formula, space group, case, method, remark, result, measured
Pt1 Se1, No. 131, -, GGA-PBEsol, -, electronic density of states near the Fermi level (within about 0.2 eV) 0.137 states/eV per atom, -
KAu5, P6/mmm, -, SCAN, -, mean atomic volume 21 A^3/atom, volume 20.75 Å³/atom (diffraction)
niningerite (magnesium sulfide), -, -0.5% [001] uniaxial strain, GGA-PBEsol, -, "E(ε) − E(0) 0.191 meV per atom; σ (uniaxial, tension positive) -0.702 GPa", -
HfZr2NbO8, I-4, -1% uniaxial strain along [001], DFT-LDA, doubtful, electronic density of states near the Fermi level (within about 0.4 eV) 0.329 states/eV per atom, -
B2 Co1 Gd2 Rh5, No. 127, -, PBE+U, -, heat of formation -0.5 eV atom⁻¹, -
O6 Ru1 Sr2 Zr1, No. 87, +1% [100] uniaxial strain, DFT-LDA, -, electronic density of states near the Fermi level (within about 0.2 eV) 0.302 states/eV per atom; spin polarisation in the vicinity of the Fermi level -75.76 %; highest spin magnetic moment among all atomic sites 1.312 μ_B, -
Ti2PdZn, P4/mmm, -, GGA-PBEsol, without LO-TO splitting, highest phonon wavenumber at q = 0 (without LO–TO splitting) 255 cm^-1, -
O6 Si2 Sn1, No. 21, -, HSE06@PBE, -, calculated min. direct gap 4.988 eV, -
La2Co3, Cmce, -, GGA-PBEsol, -, total magnetic moment per atom 0.4 μ_B/atom, -
Mo2 Nb1 S8 W1, No. 25, -, r2SCAN+D3(BJ), -, mean atomic volume 18 A^3/atom, -
LaVO3 (lanthanum vanadite), No. 62, -, GGA-PBEsol, -, electronic density of states near the Fermi level (within about 0.4 eV) 0.496 states/eV per atom; spin polarisation in the vicinity of the Fermi level 86.38 %, -
K2 O2 Pd1, No. 71, -, GGA-PBEsol, -, heat of formation -1.1 eV atom⁻¹, -
C4 Hf1 Mo1 Si2, No. 156, -3% biaxial strain parallel to (0001), r²SCAN, -, mean atomic volume 12 A^3/atom, -
Hf1 La1 N2, No. 123, -, PET-OMat-S (machine-learned potential), -, heat of formation -1.3 eV atom⁻¹, -
BaSnF6, R-3, "+1.5% biaxial strain in the (0001) plane, other dimensions held", GGA-PBE, -, average electron effective mass 0.64 m₀, -
Mo1 Re1 Te4, No. 8, -, r2SCAN+D3(BJ), -, electronic density of states near the Fermi level (within about 0.2 eV) 0.383 states/eV per atom, -
L10 AuAg, No. 123, -0.5% biaxial strain parallel to (100), revTPSS, -, electronic density of states near the Fermi level (within about 0.2 eV) 0.247 states/eV per atom; Fermi velocity averaged over the Fermi surface 11.42 10⁵ m/s, -
O6 Sb1 Sc3, No. 146, -, SevenNet-l3i5+D3(BJ) (machine-learned potential), -, mean atomic volume 12 A^3/atom, -
Mo1 S2 Se2 W1, No. 187, -4.5% biaxial strain parallel to (0001), PBE+D3(BJ), -, εs 14, -
BAs (boron arsenide), -, 2D slab, GGA-PBEsol, -, in-plane ⟨Y2D⟩ 118.2 N/m, -
F2 H1 In1, No. 123, +3% biaxial strain parallel to (001), PET-OMAD-S (machine-learned potential), -, mean atomic volume 17 A^3/atom, -
W2C (ditungsten carbide), No. 162, -, optB86b-vdW, -, electronic density of states near the Fermi level (within about 0.2 eV) 0.582 states/eV per atom, -
Al2 Ni5 Pt1, No. 166, at 4 gigapascals, EAM (force field), -, mean atomic volume 12 A^3/atom, -
CuSn, P6/mmm, -, DFT-LDA, -, calculated bandgap energy 0.0 eV, -